Simulation summary

According to MACE-MPA-0 (machine-learned potential), monoclinic Zn₄CoIr₇ [C2] has a V/N of 14.0 Å³ per atom.
At the DFT (r2SCAN) level, tetragonal CaAuGa₆ [P4/mmm] (at 20 GPa) shows a V/N of 16.1 Å³ per atom.
At the hybrid DFT (HSE06) level, monoclinic KBiSTe [Cm] shows a V/N of 33.6 Å³ per atom.
At the DFT-PBEsol level, tetragonal MnFe₈Pt₃Pd₄ [P4mm] shows a V/N of 13.2 Å³ per atom.
According to r2SCAN+D3(BJ), monoclinic C₂I₄O₂Pt₂ [C2/c] (at 2 GPa) has a V/N of 25.2 Å³ per atom.
According to hybrid DFT (HSE06), Pd2Pt6In [Imm2] has a V/N of 15.4 Å³ per atom.
At the DFT (r2SCAN) level, hexagonal NbSiC₂ [P6₃mc] shows a V/N of 12.3 Å³ per atom.
At the rigid-ion Morse (force field) level, BaTi2O5 [Pnma] shows a V/N of 13.8 Å³ per atom. Experimentally, BaTi2O5 (C2) has a volume of 12.70 Å³/atom (293 K, diffraction).
At the PBEsol+D3(BJ) level, CCl3F [Pnma] shows a V/N of 20.5 Å³ per atom.
According to DFT (r2SCAN), hexagonal Pd₂S [P6₃/mmc] has a V/N of 15.9 Å³ per atom.
According to DFT-PBEsol, Cs2FeBrF6 [I4/mmm] (-1.2% uniaxial strain along [110]) has a V/N of 19.7 Å³ per atom.
According to DFT-PBEsol, tetragonal Zr₃Ru₂Fe [P4/mmm] (at 12 GPa) has a V/N of 15.5 Å³ per atom.
According to PET-MAD-S 1.6 (machine-learned potential), tetragonal LaCo₂B₂ [I4/mmm] has a V/N of 13.1 Å³ per atom.
According to DFT (r2SCAN), trigonal Sc₄Sb₂GeP [P-3m1] has a V/N of 22.6 Å³ per atom.
At the hybrid DFT (HSE06) level, B-tantalum pentoxide (-2% biaxial strain in the (100) plane) shows a V/N of 11.7 Å³ per atom. Measurements on unstrained Ta2O5 (Pmmm) find a volume of 12.73 Å³/atom (diffraction).
At the DFT (r2SCAN) level, trigonal Ga₄NPAs₂ [P3m1] shows a V/N of 19.2 Å³ per atom.
According to DFT (LDA), tetragonal Ti₅MoRh₄ [P4/mmm] has a V/N of 14.3 Å³ per atom.
At the MS2 level, tetragonal CaPb₂Te₃ [I4/mmm] shows a V/N of 33.2 Å³ per atom.
According to DFT-PBEsol, Sr2NiO2Cl2 [I4/mmm] (spins alternating (101) planes) has a V/N of 17.0 Å³ per atom.
At the DFT-PBEsol level, monoclinic NbW₂Mo₄ [C2/m] (at 12 GPa) shows a V/N of 15.1 Å³ per atom.
At the DFT (r2SCAN) level, chalcopyrite copper gallium sulfide [I-42d] (-0.75% uniaxial strain along [100]) shows a V/N of 18.6 Å³ per atom. Experiment gives unstrained CuGaS2 (I-42d) a volume of 18.75 Å³/atom (diffraction).
At the DFT-PBEsol level, orthorhombic ordered HgS₀.₅Te₀.₅ [Pmc2₁] shows a V/N of 29.7 Å³ per atom.
At the DFT-PBEsol level, palmierite-type Ba₃Nb₂O₈ [R-3m] (at 4.5 GPa) shows a V/N of 16.0 Å³ per atom. In the lab, Ba3Nb2O8 (R-3m) at ambient pressure shows a volume of 17.29 Å³/atom (diffraction).
At the DFT-PBEsol level, Y2IrCu3 [R-3m] shows a V/N of 16.4 Å³ per atom.